PBEsol+D3(BJ) gives C34H16 (#14) ((001) biaxial strain, ε = -1.5%) a computed band gap of 1.43 eV.
PET-OMat-S (machine-learned potential) predicts that Al1 Fe3 Mn2 (#123) (remark: without LO-TO splitting) has a highest zone-center phonon of 356 cm⁻¹.
GGA-PBEsol gives RbK2Cu3P2 (R-3m) (+1.5% uniaxial strain along [11-20]) (remark: doubtful) an electron effective mass of 0.39 electron masses.
r²SCAN gives cubic LaGaO3 a formation energy of -2.97 eV per atom.
PET-OMat-S (machine-learned potential) predicts that Mo8 Nb1 (#139) has a bulk modulus of 239 GPa.
Experiment gives Cl2 Hg7 O3 (Pbcm) a = 6.471, b = 11.796, c = 13.89 Å (diffraction, on the paper's own axes). HSE06 gives Cl2 Hg7 O3 (#57) a lattice constant a of 6.549 Å, a lattice constant b of 11.79 Å, a lattice constant c of 14.73 Å, a density of 8.896 g/cm³, a mean distance to the nearest neighbour of 2.231 Å and a shortest distance from O to its first shell of neighbours of 2.025 Å.
GGA-PBEsol gives Cu8 In1 Sn2 (#12) a mean distance from the Cu site to its 12 nearest neighbours of 2.713 Å.
TM predicts that Ag5 Cu1 (#123) has a computed band gap of 0.00 eV.
GGA-PBEsol predicts that Co1 Y3 Zn2 (#123) (under 3 GPa) has a spin polarisation near the Fermi level of -11.70 %, a largest spin moment on one atom of 0.649 μB, a magnetocrystalline anisotropy (positive for an easy axis) of 0.006 meV/atom, a magnetocrystalline anisotropy per volume (positive for an easy axis) of 0.051 MJ/m³ and an orbital moment of the most magnetic element of 0.048 μB.
MACE-MPA-0 (machine-learned potential) gives CrNb2CN2 (P-3m1) (remark: without LO-TO splitting) a highest zone-center phonon of 453 cm⁻¹.
As measured, SrZrO3 (Pnma) at ambient pressure has a volume of 13.79 Å³/atom (diffraction). GGA-PBEsol predicts that tetragonal SrZrO3 (I4/mcm) (at 12 GPa) has a volume of 12.8 Å³ per atom.
PBEsol+DMFT predicts that Al1 Co6 Sn5 (#65) has a largest lasting moment of a d shell in the paramagnet of 0.385 μB, a largest instantaneous moment of a d shell of 1.362 μB and a mass enhancement of the quasiparticles of 1.694.
r²SCAN gives Hg2 U1 (#191) ((0001) biaxial strain, ε = +3.6%) a density of states within about 0.2 eV of the Fermi level of 0.652 states/eV per atom, a mean Fermi velocity of 3.642 10⁵ m/s, a spin polarisation near the Fermi level of 41.46 %, a largest spin moment on one atom of 3.178 μB, an energy relative to the unstrained cell of 27.21 meV/atom and a mean in-plane stress, positive in tension of 4.918 GPa.
HSE06+D3 predicts that Br1 I2 Nb1 O1 (#12) (under 2 GPa) has a lattice constant a of 13.58 Å, a lattice constant b of 3.809 Å, a lattice constant c of 11.83 Å, a density of 5.412 g/cm³, a mean distance to the nearest neighbour of 2.349 Å and a shortest distance from Nb to its first shell of neighbours of 1.909 Å.
GGA-PBEsol gives Lu1 Po1 (#194) a formation energy of -0.71 eV per atom.
MACE-MPA-0 (machine-learned potential) gives Co1 Cu1 Ge2 Y1 (#119) (remark: without LO-TO splitting) a highest zone-center phonon of 233 cm⁻¹.
As measured, N1 Np1 (Fm-3m) has a saturation moment per atom of 0.7 μB (NaCl type). r²SCAN+SOC predicts that N1 Np1 (#225) has a magnetic moment of 1.46 μB per atom.
GGA-PBEsol gives Mg1 O6 Sc2 Zr1 (#146) a static dielectric constant of 18.3.
GW (G0W0 from r²SCAN) predicts that C46H54Si2 (#2) (under 2 GPa) has a computed smallest direct gap of 2.543 eV.
PET-MAD-S 1.6 (machine-learned potential) predicts that ordered RuAsTe0.5Se0.5 (#2) (under 6 GPa) has a volume of 18.2 Å³ per atom.
evGW0@r²SCAN gives Zr2N2O (I4/mmm) (+1% biaxial strain in the (100) plane) a computed band gap of 3.02 eV.
HSEsol gives ErLi2Au3 (P4/mmm) (on the lattice of LaLi2Au3) a computed band gap of 0.00 eV.
r²SCAN gives Au5 Pd2 Zn1 (#139) a volume of 16.4 Å³ per atom.
PET-OMat-S (machine-learned potential) gives As1 B3 In1 P3 (#8) a volume of 15.6 Å³ per atom.
sX-LDA predicts that Ca1 Fe1 O6 Sc2 (#148) has a largest spin moment on one atom of 3.065 μB.
HSE06 predicts that Ba2 Bi2 Sn1 (#71) (remark: doubtful: it includes the strain energy of another functional's geometry) has a formation energy of -0.81 eV per atom.
HSE06 predicts that Br6 Ca1 La1 Na1 (#143) (constrained to the NaSrLaBr6 lattice) has a computed band gap of 5.15 eV.
PBEsol+SOC gives Mo1 S2 Se4 V2 (#156) a density of states within about 0.2 eV of the Fermi level of 0.301 states/eV per atom, a largest spin moment on one atom of 0.823 μB and a largest orbital moment on one atom, in size of 0.017 μB.
r²SCAN predicts that Ta2Nb5 (I4/mmm) has a density of states within about 0.2 eV of the Fermi level of 1.388 states/eV per atom.
GW (G0W0 from PBEsol) gives Ga1 Li2 Rh1 (#216) ((001) biaxial strain, ε = +1.2%) a density of states within about 0.2 eV of the Fermi level of 0.343 states/eV per atom and a mean Fermi velocity of 7.484 10⁵ m/s.
r²SCAN+SOC gives Li3 Mg1 Pt4 Zn4 (#8) a density of states within about 0.4 eV of the Fermi level of 0.237 states/eV per atom.
PET-OMat-S (machine-learned potential) predicts that ordered Ta0.5Nb0.5Cr2Mo (#115) has a shear modulus (Hill average) of 81.45 GPa, a Young's modulus (Hill average) of 217.5 GPa, an elastic constant C11 of 322.7 GPa, an elastic constant C12 of 189.4 GPa, an elastic constant C13 of 146.7 GPa and an elastic constant C33 of 366.7 GPa.